Computed values

Formula	Space group	Method	Volume [Å³/atom]	observed
alpha-cristobalite silica	P41212	DFT (PBE)	15.4	volume 14.11 Å³/atom (10 K, diffraction)
hcp aluminum	-	EAM (force field)	16.8	Al (Fm-3m): volume 16.41 Å³/atom (diffraction)
rock-salt cesium fluoride	-	SevenNet-0+D3(BJ) (machine-learned potential)	27.5	volume 27.11 Å³/atom (diffraction)
tetragonal Mo4MnPtNi2	P4/mmm	r2SCAN meta-GGA	13.5	-
tetragonal TiZnRh2	P4/mmm	DFT (PBE)	14.2	-
tetragonal LaCuOSe (lanthanum copper oxyselenide)	P4/nmm	PBE+D3	18.1	volume 18.19 Å³/atom (diffraction)
tetragonal ZrTaC2	P4/mmm	WC	11.8	-
monoclinic GeSi5	P2/m	MACE-MPA-0 (machine-learned potential)	20.9	-